First-principles data

Experimentally, CoNdAsO (P4/nmm) has a bulk modulus of 111.2 GPa (powder, 300 K, synchrotron XRD in a diamond anvil cell to 23.6 GPa). We ran r2SCAN on CoNdAsO in #129 and found that its bulk modulus is 104 GPa. We ran r2SCAN, of the electrons alone, at long wavelengths on Zr2O3(TeO3) in P21 and found that its birefringence is 0.068 and its refractive index is 2.230. We ran r2SCAN on Rh$_5$NbSe in #123 and found that its shear modulus is 105 GPa and its Young's modulus is 270 GPa. When C$_6$H$_{12}$P$_6$O$_2$N$_8$Cl$_6$ in #2 is calculated with r2SCAN+rVV10, the depth of the self-trapped hole's level is 1.45 eV and the hole self-trapping energy is 0.46 eV. When Sn$_7$Cs$_8$PoI$_8$O$_{48}$ in #143 is calculated with r2SCANh, the theoretical band gap is 3.24 eV. We ran r2SCAN+U on AlNiLa$_3$O$_7$ in #173 (remark: the magnetic order is undecided) and found that its net moment is 0.17 μB/atom. We ran r2SCAN on the (001) surface of Sr2FeTiO6 in I4/m (remark: may be polar) and found that its surface energy is 1.08 J/m2. We ran r2SCAN on Au$_2$V$_4$C$_3$ in #164 and found that its net moment is 0.00 μB/atom. When the (001) surface of ScTiCo2Si2 in P21/m is calculated with r2SCAN (remark: on (001), next to Co and Sc, at a higher saddle than the lowest, with the bond at 1.27 Å), the transition-state energy for splitting N2 in r2SCAN is -0.45 eV. We ran r2SCAN on CrBa$_3$O$_5$ in #140 and found that its energy of formation is -2.79 eV/atom. When a SnAl$_2$BeN$_4$(021) slab in #8 is calculated with r2SCAN (remark: may be polar), the surface energy is 2.28 J/m2. When NbCuCs$_2$OTe$_3$ in #14 is calculated with r2SCAN, the theoretical band gap is 1.68 eV.